Task: estimate the HSE06 result for Hf3SiO8 [No. 12].
Answer: calculated direct band gap 4.321 eV

Q: What does GW (G₀W₀@PBE) give for B4 ZnO ([11-20], [0001] shear strain component = +4.5%)?
A: The calculated band gap is 2.05 eV.
In the lab, unstrained ZnO (P63mc) shows a band gap of 3.3 eV (298 K).

Task: estimate the PET-MAD-S 1.6 (machine-learned potential) result for MnP-type PdGe [Pnma] (+2% biaxial strain in the (010) plane).
Answer: mean atomic volume 16.4 Å^3/atom
In experiments on unstrained PdGe (Pnma), the volume is 15.75 Å³/atom (diffraction).

Q: What does PBEsol give for BaPbGe2O6 [P4/mmm] (remark: doubtful)?
A: The electronic DOS in a window of about ±0.2 eV centered on the Fermi energy is 0.024 states/eV per atom.

Q: What does MACE-MPA-0 (machine-learned potential) give for PdCoGe [P63/mmc] (remark: not the ground state)?
A: The mean atomic volume is 13.6 Å^3/atom.

Task: estimate the PET-OMAD-S (machine-learned potential) result for GeSi5 [No. 156] (+1% uniaxial strain parallel to [0001]).
Answer: energy relative to the unstrained structure 0.992 meV per atom and applied uniaxial stress (σ > 0 for tension) 1.513 GPa

Task: estimate the PBE result for CaGa4O7 [No. 15].
Answer: electron effective mass 0.36 m_0

Task: estimate the WC result for CaSn2ZnSe4 [No. 99].
Answer: electronic DOS in a window of about ±0.2 eV centered on the Fermi energy 0.214 states/eV per atom

Q: What does PET-OMAD-S (machine-learned potential) give for GaAl2NAs2 [No. 44]?
A: The mean atomic volume is 18.1 Å^3/atom.

Q: What does r²SCAN+rVV10 give for Ge2SbGaS5 [P3m1] (remark: doubtful: the gap is so narrow that the bands may be inverted)?
A: The harmonic mean of the directional hole effective masses is 0.484 m_0.

Q: What does PBE give for D022 TaAl3 [No. 139]?
A: The electronic DOS in a window of about ±0.2 eV centered on the Fermi energy is 0.146 states/eV per atom.

Q: What does SevenNet-0 (machine-learned potential) give for TlNaNiF4 [No. 107] (remark: without LO-TO splitting)?
A: The ω_max(Γ) is 406 1/cm.

Q: What does PET-MAD-S 1.6 (machine-learned potential) give for L12 Cu3Al?
A: The G_Hill is 62.45 GPa, the Hill-averaged Young's modulus is 161.1 GPa, the second-order elastic constant C11 is 163.3 GPa, the second-order elastic constant C12 is 110.0 GPa, the second-order elastic constant C44 is 109.1 GPa and the Poisson's ratio (Voigt–Reuss–Hill average) is 0.290.
In experiments on Cu3Al (bcc, Im-3m), the Young's modulus is 81.4 GPa (polycrystal, 873 K).

Q: What does MACE-MPA-0 (machine-learned potential) give for V3NbC4 [No. 123]?
A: The second-order elastic constant C44 is 148.0 GPa.

Q: What does PBEsol give for SnO2 [No. 154] (remark: doubtful)?
A: The harmonic mean of the directional hole effective masses is 3.907 m_0.

Q: What does SevenNet-l3i5+D3(BJ) (machine-learned potential) give for HfSiC2 [No. 160] ((0001) in-plane biaxial strain of +1.5%)?
A: The mean atomic volume is 13.3 Å^3/atom.